First-principles data

Compound	Space group	System	Method	Remark	Result	measured
KAuS	Cmcm	-	DFT (PBEsol)	-	lattice parameter along the a axis 6.266 Å; length of lattice vector b 7.850 Å; cell length c 6.561 Å; theoretical density 5.518 g/cc; average nearest-neighbor distance 2.600 Å; distance from potassium to the closest atom in its first coordination shell 3.193 Å	a = 6.304, b = 7.85, c = 6.52 Å (diffraction, on the paper's own axes)
PbZnTe2	R-3m	-	MACE-MPA-0 (machine-learned potential)	-	bulk modulus B_0 45 GPa	-
Ga2NP	P3m1	on the lattice of Al2NP	PET-OMAD-S (machine-learned potential)	-	bulk modulus B_0 125 GPa	-
MnFeNi2	Cmmm	+2.4% biaxial strain in the (100) plane	PET-OMat-S (machine-learned potential)	-	cell volume per atom 11.9 Å³/atom	-
ScInSi2O7	C2	-	SevenNet-l3i5 (machine-learned potential)	-	cell volume per atom 12.1 Å³/atom	-
Al3As2P	P3m1	-	r2SCAN meta-GGA	-	C33 163.4 GPa; C44 41.80 GPa; Poisson's ratio (Voigt–Reuss–Hill average) 0.255; H_V (empirical estimate) 7.159 GPa; polycrystalline P-wave velocity 6.624 km/s; polycrystalline transverse sound velocity 3.798 km/s	-
Hf3VO8	P-4m2	-	DFT (PBE)	-	largest local spin magnetic moment μ_spin 0.878 μ_B	-
Ag3Zn3Pb2	Pmm2	on the lattice of Ag3Zn3Sn2	DFT (PBEsol)	-	density of states within about 0.2 eV of the Fermi energy 0.304 states/eV per atom	-
TeMoO6	Pmm2	at 6 GPa	DFT (PBE)	-	lattice parameter along the a axis 3.765 Å; length of lattice vector b 7.522 Å; cell length c 3.829 Å; theoretical density 4.893 g/cc; average nearest-neighbor distance 1.849 Å; distance from tellurium to the closest atom in its first coordination shell 1.883 Å	-
InAlPBr	P4mm	-	DFT-LDA	doubtful: it includes the strain energy of another functional's geometry	E_f -0.30 eV per atom	-
LaYAl2O6	I-42m	-	DFT (PBE)	-	calculated E_gap 3.69 eV	-
AgAlTe2	I-42d	-	GLLB-SC	-	calculated E_gap 2.28 eV	band gap = 2.3 eV
ZrVSi2	Pmmm	-	MACE-MPA-0 (machine-learned potential)	-	E_f -0.37 eV per atom	-
TaW3	Ama2	-	r2SCAN+SOC	-	density of states within about 0.2 eV of the Fermi energy 0.615 states/eV per atom	-
Ni2InSb	Pmn21	+1.5% uniaxial strain along [010], other dimensions held	WC	-	density of states within about 0.2 eV of the Fermi energy 0.408 states/eV per atom	-
ordered PbS0.5Se0.5	R-3m	-	DFT (PBE)	-	E_f -0.55 eV per atom	-